Relaxed structures from a DFT study of Rh on C's site in Si2CN4 (Aea2)

They can include metastable forms and reference structures, such as a clean host or a free molecule. Learned potentials proposed many of the starting structures, and made any amorphous part.

A periodic cell (C11N48RhSi24, charge +1), relaxed in r2SCAN with forces of up to 0.21 eV/Å left:
84
Lattice="10.9346 0 0 5.4673 -6.963 -7.2743 5.4673 6.963 -7.2743" pbc="T T T"
C 16.406 -0.009 -14.304
N 13.753 -1.22 -11.854
C 13.637 -0.021 -11.913
C 19.143 -0.032 -11.857
N 13.511 1.178 -11.924
N 19.048 1.17 -11.862
N 19.233 -1.237 -11.791
Si 13.167 -4.182 -9.677
Si 7.615 -4.125 -9.667
Si 10.427 -2.858 -9.69
Si 15.81 -2.702 -9.73
Si 11.472 2.776 -9.687
Si 16.993 2.803 -9.706
Si 14.206 4.108 -9.691
Si 8.78 4.156 -9.699
N 15.911 -1.043 -9.5
C 16.399 0.056 -9.472
N 10.669 -1.219 -9.375
C 10.91 -0.037 -9.426
N 11.14 1.147 -9.414
N 16.882 1.156 -9.384
N 11.657 -3.796 -8.934
N 17.14 -3.465 -8.944
N 8.942 -3.336 -8.93
N 14.369 -3.197 -8.928
N 12.974 3.172 -8.936
N 7.514 3.315 -8.921
N 15.692 3.631 -8.945
N 10.261 3.762 -8.935
N 16.186 -5.394 -7.482
Si 11.49 -4.162 -7.26
Si 5.971 -3.811 -7.286
Si 8.767 -2.844 -7.281
Si 14.151 -2.765 -7.271
Si 7.719 2.794 -7.282
Si 13.14 2.824 -7.258
Si 15.905 3.948 -7.277
Si 10.417 4.134 -7.257
C 8.278 -0.015 -7.162
N 8.206 1.188 -7.156
N 5.768 5.492 -7.203
N 8.355 -1.218 -7.13
N 13.6 -1.186 -7.082
C 13.596 0.019 -7.058
N 11.087 -5.777 -6.994
N 13.581 1.222 -6.971
N 10.773 5.76 -7.011
N 13.011 -3.812 -6.514
N 7.494 -3.741 -6.513
N 10.266 -3.188 -6.514
N 15.699 -2.931 -6.482
N 6.178 3.003 -6.498
N 11.633 3.172 -6.502
N 8.896 3.78 -6.511
N 14.379 3.795 -6.515
Si 7.658 -4.157 -4.846
Si 13.159 -4.175 -4.845
Si 4.947 -2.776 -4.782
Si 10.409 -2.835 -4.837
Si 6.026 2.768 -4.797
Si 11.466 2.798 -4.832
Si 8.731 4.137 -4.843
Si 14.216 4.124 -4.826
C 10.9 -0.01 -4.593
N 11.021 1.191 -4.574
N 10.779 -1.21 -4.54
N 5.39 -1.212 -4.354
C 5.496 -0.014 -4.433
N 5.593 1.186 -4.42
N 6.135 -3.834 -4.1
N 11.636 -3.813 -4.103
N 3.42 -3.174 -4.088
N 8.885 -3.195 -4.097
N 7.55 3.131 -4.086
N 13.018 3.083 -4.086
N 4.816 3.795 -4.104
N 10.267 3.818 -4.107
N 3.091 -1.077 -2.281
C 2.631 0.014 -2.164
N 8.495 -1.216 -2.091
C 8.257 -0.033 -2.146
N 8.035 1.149 -2.135
N 2.045 1.097 -1.926
Rh 0.613 0.11 -0.478

A periodic cell (C11N48RhSi24, charge +1), relaxed in r2SCAN with forces of up to 0.15 eV/Å left:
84
Lattice="10.9346 0 0 5.4673 -6.963 -7.2743 5.4673 6.963 -7.2743" pbc="T T T"
C 16.493 -0.054 -14.346
Rh 21.005 0.261 -13.527
N 19.295 1.063 -12.142
C 13.681 0.044 -11.968
N 13.412 1.219 -12.013
N 13.945 -1.131 -11.878
C 19.105 -0.143 -11.929
N 19.052 -1.335 -11.805
N 17.136 2.978 -11.404
Si 15.863 -2.831 -9.751
Si 11.47 2.857 -9.755
Si 7.676 -4.192 -9.655
Si 13.155 -4.137 -9.738
Si 10.422 -2.804 -9.721
Si 16.966 2.753 -9.696
Si 8.726 4.124 -9.715
Si 14.224 4.141 -9.729
C 10.957 0.018 -9.56
N 11.12 1.212 -9.587
N 10.784 -1.175 -9.491
N 16.199 -1.201 -9.53
C 16.395 -0.02 -9.452
N 16.596 1.16 -9.313
N 11.641 -3.787 -8.981
N 8.912 -3.18 -8.969
N 14.375 -3.191 -8.968
N 7.536 3.138 -8.959
N 12.978 3.199 -8.981
N 15.733 3.747 -8.97
N 10.244 3.779 -8.969
N 17.105 -3.714 -8.943
Si 11.518 -4.194 -7.313
Si 6.023 -3.78 -7.257
Si 8.84 -2.766 -7.298
Si 14.153 -2.76 -7.318
Si 7.69 2.832 -7.276
Si 13.089 2.769 -7.321
Si 15.813 4.018 -7.286
Si 10.424 4.118 -7.292
N 11.168 -5.82 -7.056
N 13.475 -1.237 -7.136
C 13.517 -0.032 -7.145
N 13.539 1.168 -7.103
N 8.612 -1.118 -7.047
C 8.323 0.051 -7.028
N 10.906 5.711 -7.017
N 8.048 1.221 -6.948
N 15.925 5.692 -6.859
N 5.364 -5.249 -6.639
N 13.05 -3.856 -6.56
N 8.891 3.832 -6.556
N 7.544 -3.6 -6.533
N 10.312 -3.24 -6.538
N 15.719 -2.81 -6.546
N 11.59 3.082 -6.538
N 6.168 3.203 -6.539
N 14.314 3.678 -6.514
Si 13.2 -4.229 -4.898
Si 7.673 -4.085 -4.888
Si 10.484 -2.923 -4.857
Si 11.436 2.697 -4.86
Si 6.016 2.87 -4.859
Si 8.758 4.188 -4.879
Si 4.914 -2.686 -4.818
Si 14.142 3.997 -4.836
C 10.988 -0.127 -4.606
N 11.015 1.08 -4.62
N 5.652 1.253 -4.601
N 10.964 -1.334 -4.531
C 5.406 0.081 -4.513
N 5.146 -1.088 -4.357
N 6.177 -3.658 -4.137
N 3.429 -3.237 -4.118
N 8.951 -3.22 -4.115
N 12.967 3.009 -4.086
N 7.515 3.257 -4.121
N 10.252 3.726 -4.133
N 4.76 3.809 -4.126
C 8.243 0.003 -2.266
N 8.056 1.193 -2.266
N 2.842 -1.223 -2.184
N 8.429 -1.188 -2.209
C 2.683 -0.032 -2.12
N 2.513 1.159 -1.988

A periodic cell (C11N48RhSi24, charge +1), relaxed in r2SCAN with forces of up to 0.20 eV/Å left:
84
Lattice="10.9346 0 0 5.4673 -6.963 -7.2743 5.4673 6.963 -7.2743" pbc="T T T"
C 16.387 0.005 -14.338
N 19.226 -1.285 -11.993
N 13.761 -1.144 -11.876
C 19.124 -0.084 -11.942
C 13.686 0.06 -11.874
N 19.017 1.117 -11.849
N 13.61 1.266 -11.81
Si 13.107 -4.153 -9.725
Si 7.693 -4.08 -9.701
Si 10.432 -2.778 -9.731
Si 15.827 -2.761 -9.726
Si 17.012 2.736 -9.702
Si 11.457 2.874 -9.712
Si 8.729 4.193 -9.719
Si 14.279 4.143 -9.643
N 10.793 -1.142 -9.528
C 10.953 0.054 -9.51
N 15.83 -1.102 -9.428
C 16.339 -0.008 -9.437
N 16.833 1.09 -9.383
N 11.114 1.247 -9.437
N 17.178 -3.495 -8.965
N 8.94 -3.146 -8.957
N 10.249 3.851 -8.962
N 11.641 -3.737 -8.946
N 14.395 -3.357 -8.939
N 7.546 3.212 -8.944
N 12.962 3.283 -8.946
N 15.733 3.595 -8.921
N 16.535 -5.626 -7.704
Si 11.441 -4.149 -7.28
Si 6.051 -3.979 -7.338
Si 14.176 -2.927 -7.281
Si 8.772 -2.79 -7.278
N 13.317 1.045 -7.264
Si 13.055 2.703 -7.314
Si 7.758 2.791 -7.29
Si 10.418 4.171 -7.273
C 13.547 -0.133 -7.176
Si 15.855 3.783 -7.229
N 10.954 -5.753 -7.1
N 13.757 -1.315 -7.055
C 8.33 0.019 -7.067
N 8.329 1.224 -7.072
N 8.341 -1.186 -6.999
N 10.892 5.764 -6.976
N 5.026 5.44 -6.687
N 12.978 -3.905 -6.528
N 7.541 -3.761 -6.52
N 15.699 -3.226 -6.517
N 10.272 -3.142 -6.505
N 6.216 2.966 -6.515
N 11.585 3.125 -6.529
N 14.352 3.47 -6.493
N 8.882 3.861 -6.543
Si 4.917 -2.837 -4.852
Si 14.201 4.053 -4.879
Si 8.727 4.206 -4.87
Si 13.144 -4.225 -4.843
Si 7.7 -4.092 -4.83
Si 10.447 -2.798 -4.827
Si 6.031 2.756 -4.814
Si 11.44 2.816 -4.838
N 5.27 -1.206 -4.653
C 5.464 -0.023 -4.581
C 10.959 0.007 -4.564
N 10.92 -1.2 -4.546
N 10.993 1.213 -4.505
N 5.663 1.16 -4.444
N 11.618 -3.854 -4.101
N 6.168 -3.758 -4.111
N 3.411 -3.212 -4.108
N 8.894 -3.06 -4.069
N 12.979 3.126 -4.109
N 7.542 3.19 -4.109
N 4.795 3.756 -4.122
N 10.249 3.852 -4.124
N 7.788 1.078 -2.298
N 2.885 -1.131 -2.244
C 2.701 0.06 -2.189
C 8.264 0.001 -2.136
N 2.496 1.247 -2.073
N 8.853 -1.076 -1.884
Rh 10.34 -0.19 -0.454

A periodic cell (C11N48RhSi24, charge -3, atomic moments summing to 1.7 μB), relaxed in r2SCAN with forces of up to 0.18 eV/Å left:
84
Lattice="10.9346 0 0 5.4673 -6.963 -7.2743 5.4673 6.963 -7.2743" pbc="T T T"
C 16.411 -0.002 -14.322
Rh 10.899 0.562 -13.808
N 18.771 1.059 -11.956
C 19.076 -0.104 -11.912
N 19.314 -1.279 -11.775
N 13.785 -1.23 -11.752
C 13.661 -0.02 -11.811
N 13.588 1.18 -11.776
Si 10.428 -2.795 -9.751
Si 14.18 4.045 -9.77
Si 8.757 4.093 -9.758
Si 7.688 -4.177 -9.68
Si 13.123 -4.223 -9.744
Si 15.89 -2.903 -9.694
Si 16.932 2.785 -9.716
Si 11.502 2.933 -9.668
N 10.799 -1.142 -9.571
C 10.936 0.063 -9.613
N 11.065 1.264 -9.604
N 16.249 -1.252 -9.476
C 16.45 -0.063 -9.491
N 16.663 1.125 -9.451
N 17.1 -3.869 -8.965
N 11.635 -3.763 -8.979
N 14.338 -3.245 -9.025
N 8.914 -3.145 -8.993
N 7.514 3.185 -8.969
N 15.683 3.686 -8.983
N 13.012 3.11 -8.876
N 10.221 3.784 -8.884
Si 14.179 -2.812 -7.362
Si 11.486 -4.137 -7.309
Si 8.776 -2.796 -7.306
N 13.51 -1.241 -7.262
Si 7.655 2.861 -7.285
Si 15.878 4.236 -7.324
N 16.189 5.844 -7.25
Si 5.957 -4.227 -7.19
Si 13.153 2.778 -7.222
Si 10.395 4.142 -7.227
N 11.062 -5.767 -7.092
N 8.509 -1.13 -7.088
C 13.51 -0.048 -7.092
C 8.298 0.055 -7.084
N 8.113 1.247 -7.029
N 13.472 1.144 -6.88
N 10.825 5.762 -6.95
N 15.717 -2.944 -6.721
N 13.012 -3.836 -6.56
N 7.566 -3.715 -6.595
N 10.298 -3.16 -6.559
N 6.135 3.157 -6.563
N 11.609 3.142 -6.503
N 14.372 3.738 -6.518
N 8.867 3.827 -6.508
N 5.705 -4.821 -5.421
Si 5.006 -3.107 -4.966
Si 7.427 -4.221 -4.916
Si 13.141 -4.234 -4.888
Si 10.373 -2.903 -4.853
Si 5.987 2.704 -4.909
Si 14.229 4.075 -4.857
Si 11.466 2.764 -4.829
Si 8.705 4.135 -4.821
N 4.994 -1.251 -4.748
C 5.327 -0.102 -4.726
N 5.636 1.089 -4.651
N 10.753 -1.253 -4.585
C 10.912 -0.061 -4.604
N 11.066 1.14 -4.575
N 8.889 -3.305 -4.151
N 11.645 -3.824 -4.124
N 3.477 -3.39 -4.112
N 7.509 3.085 -4.145
N 12.997 3.108 -4.103
N 4.806 3.709 -4.12
N 10.245 3.744 -4.112
N 6.363 -3.255 -3.834
N 2.902 -1.224 -2.352
N 8.335 -1.27 -2.25
C 2.79 -0.026 -2.269
C 8.152 -0.084 -2.23
N 7.941 1.109 -2.163
N 2.705 1.175 -2.157

A periodic cell (C23N96RhSi48, charge -2, atomic moments summing to 0.9 μB), relaxed in r2SCAN:
168
Lattice="0 -13.9259 0 0 0 -14.5487 10.9346 -6.963 -7.2743" pbc="T T T"
N 10.608 -19.394 -21.341
N 10.254 -16.803 -21.09
Si 7.674 -18.11 -19.39
Si 10.373 -16.68 -19.39
Si 8.762 -9.796 -19.43
N 8.348 -8.183 -19.146
C 8.19 -6.988 -19.148
C 10.918 -13.912 -18.977
N 7.989 -5.803 -19.042
N 10.71 -15.096 -18.892
N 8.871 -17.114 -18.643
N 7.525 -10.747 -18.644
N 10.263 -10.15 -18.647
Si 8.718 -16.747 -16.973
Si 7.677 -11.099 -16.971
Si 4.936 -9.78 -16.967
Si 10.412 -9.777 -16.982
Si 5.989 -4.138 -16.967
C 10.923 -20.877 -16.755
N 8.323 -15.124 -16.691
C 8.182 -13.927 -16.726
N 8.035 -12.731 -16.694
N 5.313 -8.151 -16.711
N 10.767 -8.146 -16.709
C 5.46 -6.955 -16.728
N 5.606 -5.76 -16.683
N 7.506 -17.714 -16.218
N 10.229 -17.101 -16.213
N 6.164 -10.734 -16.213
N 3.427 -10.13 -16.22
N 8.902 -10.145 -16.215
N 4.784 -3.154 -16.223
Si 7.661 -18.062 -14.541
Si 4.93 -16.728 -14.544
Si 10.39 -16.743 -14.539
Si 6.002 -11.089 -14.534
Si 0.432 -11.036 -14.519
Si 3.242 -9.78 -14.542
Si 8.743 -9.781 -14.537
Si 2.231 -4.153 -14.549
N 0.126 -1.393 -14.402
N 5.326 -15.105 -14.285
N 10.775 -15.114 -14.286
C 5.475 -13.91 -14.31
N 5.632 -12.716 -14.275
N 2.882 -8.152 -14.276
N 8.372 -8.151 -14.289
C 8.204 -6.957 -14.313
C 2.823 -6.948 -14.342
N 8.037 -5.764 -14.287
N 2.785 -5.745 -14.35
N 6.151 -17.694 -13.8
N 8.878 -17.096 -13.791
N 2.015 -10.729 -13.807
N 7.518 -10.735 -13.783
N 4.769 -10.133 -13.798
N 10.253 -10.142 -13.784
N 0.7 -3.981 -13.797
N 3.419 -3.146 -13.791
Si 8.701 -16.76 -12.104
Si 2.159 -11.104 -12.145
Si 7.681 -11.082 -12.095
Si 4.919 -9.786 -12.116
Si 10.411 -9.787 -12.096
Si 0.552 -4.167 -12.112
Si 5.991 -4.151 -12.125
Si 3.268 -2.794 -12.115
N 5.545 -5.771 -11.965
N 8.327 -15.119 -11.876
C 2.713 -13.914 -11.875
C 8.195 -13.919 -11.884
N 10.852 -8.173 -11.867
C 5.432 -6.968 -11.913
N 2.92 -15.1 -11.812
N 2.538 -12.722 -11.848
N 8.064 -12.718 -11.844
N 5.29 -8.164 -11.829
N 0.188 -5.763 -11.691
N 7.5 -17.746 -11.369
N 10.228 -17.109 -11.377
N 6.142 -10.756 -11.378
N 0.665 -10.703 -11.378
N 3.4 -10.152 -11.378
N 8.885 -10.095 -11.359
N 2.062 -3.774 -11.366
N 4.786 -3.171 -11.372
Si 7.676 -18.244 -9.694
Si 4.97 -16.761 -9.693
Si 10.349 -16.771 -9.689
Si 0.513 -11.089 -9.715
Si 6.001 -11.099 -9.697
Si 3.249 -9.787 -9.707
Si 2.217 -4.134 -9.695
Si 8.783 -9.739 -9.641
N 7.87 -5.965 -9.609
C 5.483 -13.933 -9.462
N 0.144 -12.719 -9.452
C 2.737 -6.959 -9.46
N 5.327 -15.128 -9.424
N 10.537 -15.109 -9.444
N 5.636 -12.736 -9.443
N 2.883 -8.156 -9.433
N 2.587 -5.763 -9.422
N 8.705 -8.159 -9.173
C 8.627 -6.859 -9.064
N 7.49 -10.707 -8.953
N 6.158 -17.753 -8.948
N 8.872 -17.213 -8.94
N 2.024 -10.739 -8.947
N 10.212 -10.427 -8.944
N 4.754 -10.16 -8.95
N 0.702 -3.767 -8.942
N 3.437 -3.171 -8.949
Rh 10.066 -6.912 -7.713
Si 8.698 -16.742 -7.293
Si 2.188 -11.104 -7.274
Si 7.67 -11.115 -7.293
Si 10.459 -9.883 -7.303
Si 4.932 -9.791 -7.278
Si 6.015 -4.168 -7.274
Si 0.541 -4.129 -7.269
Si 3.287 -2.819 -7.276
N 8.077 -15.167 -7.157
C 8.046 -13.962 -7.137
N 7.98 -12.761 -7.066
N 2.911 -15.118 -7.009
C 2.737 -13.926 -7.046
N 2.563 -12.733 -7.024
N 5.287 -8.166 -7.015
C 0.006 -6.957 -7.045
C 5.455 -6.972 -7.03
N 0.172 -5.763 -7.021
N 5.595 -5.777 -6.969
N 7.525 -17.754 -6.509
N 0.678 -10.745 -6.516
N 6.152 -10.748 -6.523
N 8.915 -10.234 -6.52
N 3.414 -10.149 -6.521
N 2.059 -3.775 -6.528
N 4.797 -3.181 -6.524
Si 2.219 -4.138 -4.853
Si 4.949 -16.746 -4.849
Si 0.521 -11.108 -4.835
Si 6.011 -11.101 -4.848
Si 3.263 -9.789 -4.843
N 5.332 -15.119 -4.59
C 0.034 -13.936 -4.601
C 5.48 -13.923 -4.613
N 0.175 -12.739 -4.584
N 5.625 -12.727 -4.574
N 2.906 -8.156 -4.589
C 2.773 -6.958 -4.636
N 2.648 -5.759 -4.634
N 6.152 -17.722 -4.094
N 2.039 -10.741 -4.091
N 4.783 -10.14 -4.096
N 0.696 -3.827 -4.109
N 3.427 -3.16 -4.102
Si 2.177 -11.08 -2.398
Si 0.575 -4.232 -2.431
Si 3.261 -2.789 -2.421
N 2.935 -15.082 -2.197
C 2.721 -13.896 -2.182
C 0.045 -7.028 -2.228
N 0.499 -5.912 -2.243
N 2.551 -12.704 -2.136
N 0.696 -10.655 -1.661
N 2.064 -3.766 -1.674

A periodic cell (C23N96RhSi48, atomic moments summing to 0.8 μB), relaxed in r2SCAN:
168
Lattice="0 -13.9259 0 0 0 -14.5487 10.9346 -6.963 -7.2743" pbc="T T T"
N 10.265 -16.996 -21.077
Rh 10.359 -7.082 -20.799
Si 7.633 -18.05 -19.382
Si 10.403 -16.762 -19.388
Si 8.838 -9.78 -19.446
N 8.821 -8.02 -19.393
C 8.28 -6.925 -19.212
N 7.87 -5.811 -19.057
N 10.729 -15.16 -19.002
N 7.526 -10.557 -18.653
N 10.293 -10.227 -18.653
N 8.894 -17.161 -18.64
Si 8.737 -16.729 -16.977
Si 7.702 -11.051 -17.003
Si 4.951 -9.756 -16.974
Si 10.457 -9.808 -16.988
Si 5.992 -4.103 -16.962
N 8.078 -12.695 -16.862
N 8.365 -15.09 -16.766
C 8.222 -13.892 -16.834
N 10.825 -8.171 -16.791
N 5.313 -8.126 -16.699
C 5.466 -6.929 -16.738
N 5.629 -5.735 -16.726
N 7.512 -17.679 -16.22
N 10.252 -17.096 -16.232
N 6.189 -10.718 -16.24
N 3.446 -10.146 -16.231
N 8.935 -10.13 -16.229
N 4.782 -3.145 -16.206
Si 7.677 -18.054 -14.55
Si 10.408 -16.728 -14.557
Si 0.492 -11.08 -14.568
Si 6.034 -11.104 -14.567
Si 8.769 -9.766 -14.554
Si 2.261 -4.235 -14.556
Si 4.931 -16.739 -14.525
Si 3.261 -9.838 -14.549
N 2.828 -5.822 -14.393
N 10.774 -15.1 -14.307
C 5.496 -13.929 -14.314
N 5.704 -12.742 -14.335
N 8.395 -8.139 -14.306
C 2.83 -7.027 -14.346
C 8.229 -6.946 -14.331
N 8.065 -5.752 -14.305
N 5.298 -15.116 -14.236
N 2.845 -8.229 -14.241
N 0.351 -1.561 -13.936
N 6.162 -17.711 -13.798
N 8.894 -17.086 -13.803
N 2.039 -10.821 -13.818
N 7.542 -10.726 -13.808
N 4.788 -10.178 -13.812
N 10.28 -10.12 -13.798
N 0.702 -4.106 -13.813
N 3.417 -3.2 -13.787
Si 8.735 -16.733 -12.126
Si 2.198 -11.151 -12.136
Si 7.694 -11.088 -12.128
Si 4.938 -9.8 -12.14
Si 10.424 -9.757 -12.12
Si 0.591 -4.254 -12.1
Si 6.019 -4.158 -12.123
Si 3.284 -2.833 -12.115
N 8.349 -15.109 -11.865
C 2.759 -13.954 -11.854
C 8.21 -13.912 -11.897
N 8.069 -12.715 -11.871
N 5.292 -8.168 -11.893
N 10.784 -8.131 -11.857
C 5.478 -6.977 -11.906
N 5.666 -5.787 -11.863
N 2.966 -15.138 -11.793
N 2.572 -12.763 -11.834
C 0.038 -7.02 -11.729
N 0.274 -5.844 -11.643
N 7.529 -17.711 -11.373
N 10.254 -17.081 -11.385
N 0.684 -10.782 -11.385
N 6.172 -10.743 -11.386
N 3.422 -10.169 -11.396
N 8.912 -10.127 -11.37
N 2.085 -3.812 -11.365
N 4.802 -3.201 -11.372
Si 7.686 -18.079 -9.696
Si 4.964 -16.74 -9.705
Si 10.402 -16.73 -9.707
Si 0.534 -11.115 -9.701
Si 6.015 -11.102 -9.711
Si 3.27 -9.789 -9.724
Si 8.767 -9.78 -9.684
Si 2.249 -4.151 -9.686
N 5.351 -15.117 -9.452
C 0.028 -13.937 -9.493
C 5.49 -13.921 -9.477
C 10.928 -13.915 -9.486
N 2.895 -8.162 -9.47
C 2.771 -6.963 -9.462
N 10.723 -15.1 -9.438
N 0.154 -12.739 -9.415
N 5.631 -12.724 -9.442
N 8.399 -8.162 -9.393
C 8.223 -6.97 -9.446
N 2.651 -5.765 -9.391
N 8.027 -5.782 -9.448
N 7.533 -10.752 -8.961
N 2.052 -10.745 -8.96
N 4.79 -10.132 -8.969
N 6.175 -17.705 -8.942
N 8.902 -17.115 -8.942
N 10.285 -10.159 -8.949
N 0.732 -3.792 -8.939
N 3.451 -3.158 -8.946
Si 8.73 -16.74 -7.27
Si 2.212 -11.085 -7.281
Si 7.677 -11.116 -7.288
Si 10.507 -9.937 -7.258
Si 4.945 -9.756 -7.298
Si 0.567 -4.132 -7.261
Si 6.004 -4.126 -7.269
Si 3.292 -2.787 -7.277
N 10.733 -19.585 -7.189
N 2.898 -15.094 -7.019
N 8.251 -15.143 -7.014
C 2.746 -13.898 -7.039
C 8.135 -13.944 -7.044
N 2.593 -12.704 -6.997
N 7.999 -12.747 -7.011
N 5.315 -8.129 -7.035
C 0.019 -6.946 -7.035
C 5.449 -6.932 -7.044
N 0.197 -5.755 -6.979
N 5.582 -5.735 -6.984
N 7.534 -17.749 -6.513
N 0.697 -10.723 -6.533
N 6.173 -10.705 -6.539
N 8.941 -10.204 -6.548
N 3.433 -10.112 -6.539
N 2.083 -3.763 -6.522
N 4.81 -3.122 -6.519
Si 0.543 -11.082 -4.856
Si 6.03 -11.026 -4.858
Si 3.272 -9.747 -4.862
Si 4.939 -16.668 -4.844
Si 2.238 -4.108 -4.846
N 5.304 -15.037 -4.586
C 0.017 -13.901 -4.613
C 5.522 -13.85 -4.601
N 0.18 -12.707 -4.59
N 5.75 -12.665 -4.557
N 2.895 -8.122 -4.605
C 2.76 -6.924 -4.614
N 2.627 -5.727 -4.561
N 6.146 -17.646 -4.087
N 2.06 -10.719 -4.113
N 4.789 -10.097 -4.109
N 0.717 -3.757 -4.108
N 3.432 -3.118 -4.091
Si 2.209 -11.085 -2.436
Si 0.567 -4.144 -2.441
Si 3.264 -2.788 -2.405
C 2.71 -13.909 -2.178
N 2.553 -12.715 -2.181
N 0.19 -5.765 -2.2
N 2.875 -15.102 -2.126
N 0.714 -10.681 -1.686
N 2.071 -3.799 -1.67

A periodic cell (C11N48RhSi24, atomic moments summing to 0.9 μB), relaxed in r2SCAN with forces of up to 0.34 eV/Å left:
84
Lattice="10.9346 0 0 5.4673 -6.963 -7.2743 5.4673 6.963 -7.2743" pbc="T T T"
C 16.373 0.005 -14.322
Rh 10.398 -0.096 -13.393
N 19.702 -1.106 -12.092
C 13.687 0.044 -11.875
C 19.162 -0.002 -11.939
N 13.509 1.236 -11.857
N 13.884 -1.143 -11.815
N 18.765 1.119 -11.799
Si 7.666 -4.118 -9.704
Si 13.165 -4.133 -9.699
Si 10.428 -2.849 -9.72
Si 15.864 -2.796 -9.706
Si 11.438 2.828 -9.723
Si 16.911 2.831 -9.706
Si 8.694 4.136 -9.704
Si 14.18 4.161 -9.69
N 10.806 -1.21 -9.528
C 10.934 -0.01 -9.543
C 16.379 0.02 -9.479
N 11.049 1.192 -9.511
N 16.52 1.215 -9.455
N 16.247 -1.176 -9.448
N 17.096 -3.737 -8.953
N 8.914 -3.186 -8.958
N 12.95 3.181 -8.967
N 10.214 3.785 -8.957
N 15.693 3.776 -8.952
N 11.645 -3.791 -8.945
N 14.359 -3.147 -8.941
N 7.488 3.167 -8.943
Si 11.469 -4.154 -7.276
Si 5.97 -4.038 -7.262
Si 8.752 -2.818 -7.286
Si 14.17 -2.796 -7.267
Si 7.688 2.778 -7.275
Si 13.097 2.807 -7.296
Si 15.903 3.996 -7.261
Si 10.369 4.154 -7.284
C 8.311 0.004 -7.076
C 13.539 -0.024 -7.051
N 8.265 1.208 -7.062
N 11.039 -5.76 -7.007
N 8.378 -1.197 -7.037
N 13.618 -1.225 -6.993
N 13.438 1.175 -7.048
N 10.779 5.771 -7.023
N 5.399 -5.568 -6.858
N 5.752 5.424 -6.724
N 13.003 -3.855 -6.525
N 7.513 -3.75 -6.532
N 10.267 -3.16 -6.528
N 15.717 -2.992 -6.535
N 6.126 2.898 -6.543
N 11.594 3.192 -6.536
N 14.352 3.714 -6.541
N 8.847 3.829 -6.532
Si 7.654 -4.111 -4.857
Si 10.382 -2.772 -4.852
Si 11.461 2.865 -4.854
Si 14.257 4.111 -4.881
Si 8.72 4.192 -4.855
Si 13.081 -4.155 -4.844
Si 4.889 -2.795 -4.834
Si 6.044 2.729 -4.834
N 10.755 -1.146 -4.592
C 10.957 0.042 -4.603
N 11.162 1.23 -4.558
N 5.101 -1.181 -4.405
C 5.46 -0.033 -4.449
N 5.821 1.115 -4.407
N 6.14 -3.737 -4.115
N 11.591 -3.748 -4.103
N 3.403 -3.274 -4.091
N 8.868 -3.133 -4.102
N 7.524 3.215 -4.096
N 12.962 3.304 -4.094
N 4.791 3.672 -4.103
N 10.236 3.811 -4.108
C 2.683 0.001 -2.259
N 2.816 -1.198 -2.239
C 8.235 0.018 -2.173
N 2.553 1.202 -2.245
N 8.115 1.216 -2.172
N 8.353 -1.181 -2.116
